DFT results

NaCl-type potassium hydride
functional: PET-OMAD-S (machine-learned potential)
V/N: 22 Å^3/atom
experimental value: volume 23.15 Å³/atom (diffraction)

cubic barium (#229)
functional: GGA-PBEsol
V/N: 58 Å^3/atom
experimental value: volume 63.44 Å³/atom (300 K, diffraction)